Simulation summary

* orthorhombic Ba2Ta2O7 [Cmcm]: DFT-HSE06 calculated band gap 4.50 eV
* HfGeTe4 [Cmc21]: r2SCAN+rVV10 shear modulus 21 GPa, Young's modulus 50 GPa
* Ga4Al5Sb9 [I-4m2]: r2SCAN+rVV10 binding energy of a hydrogen-like donor 11.5 meV, orbital radius of a hydrogen-like donor 47.2 Å, static permittivity that screens a point charge 13.3
* rhombohedral LuBi3O6 (10-10) [R-3]: HSE06, as a correction to r2SCAN (remark: a learned potential puts a cut that couldn't be used 0.12 J/m² lower) electron affinity by HSE06 1.88 eV, ionisation energy by HSE06 at the most stable face 5.49 eV
* orthorhombic Ag2Si2O5 [Ccc2]: DFT-HSE06 calculated band gap 2.79 eV
* YAc8Sc7O24 [P-1], (011) surface: DFT-r2SCAN surface energy 1.21 J/m2
* trigonal Ta8Pt2C7 [P-3m1]: DFT-PBEsol bulk modulus 308 GPa
* Cu2CdGe3S8 [R-3m]: DFT-r2SCAN volume 20.1 Å³/atom
* monoclinic Sr2Ca3Si2N6 (110) [C2/c]: DFT-r2SCAN surface energy 1.12 J/m2
* rhombohedral Rb6OCl4 [R-3c]: DFT-r2SCAN shear modulus 9 GPa, Young's modulus 22 GPa
* cubic V13O16 [I-43m]: DFT-r2SCAN energy above competing phases 6 meV/atom, states at Fermi level 0.27 per eV per atom
* KHfTa2N4 [P-3m1], (0001) surface: DFT-PBEsol work function 2.18 eV
* NaYSnO4 [Pnma], (112) surface: the study of a molecule's splitting in DFT (r2SCAN, on a path from the gas that only a learned potential relaxed) (remark: on (112)) barrier to splitting gaseous H2 in r2SCAN 0 eV
* orthorhombic K2Mo2O7 [Cmce]: DFT-r2SCAN density 3.36 g/cm³, energy above competing phases 12 meV/atom, cohesive energy 5.22 eV/atom
* monoclinic Tl3CdBr2Cl3 [C2/m]: G0W0 with spin-orbit coupling calculated band gap 3.57 eV
* Ti9Ru15Ge8 [Amm2]: DFT-r2SCAN energy of formation -0.72 eV/atom
* monoclinic CrTeO6 (001) [P2_1]: HSE06, as a correction to r2SCAN+rVV10 ionisation energy by HSE06 9.91 eV, electron affinity by HSE06 at the most stable face 6.96 eV
* NaMo3Se3 [P63/m]: HSEsol energy of formation -0.76 eV/atom
* Ta2Nb3Te4 [C2/m], (101) surface: DFT-r2SCAN work function 3.99 eV
* orthorhombic MoGaAl [Cmcm]: r2SCAN+rVV10 volume 15.0 Å³/atom
* orthorhombic Ti2V2Mo6ZnGe3C8 [Aem2]: DFT-r2SCAN shear modulus 145 GPa, Young's modulus 361 GPa
* monoclinic Li8Sr3Ca3Si4N12 [P2]: PBEsol ΔSCF, scaled to measurement estimated energy of Ce³⁺'s lowest 4f-5d absorption 2.44 eV
* Cu3TaTe4 [P-43m], (100) surface: r2SCAN+rVV10 ionization energy 4.54 eV
* orthorhombic W5ReSi12 (001) [Cmme]: the study of adsorption in HSE06 (starting from r2SCAN's structures) adsorption energy of Cl by HSE06 -1.09 eV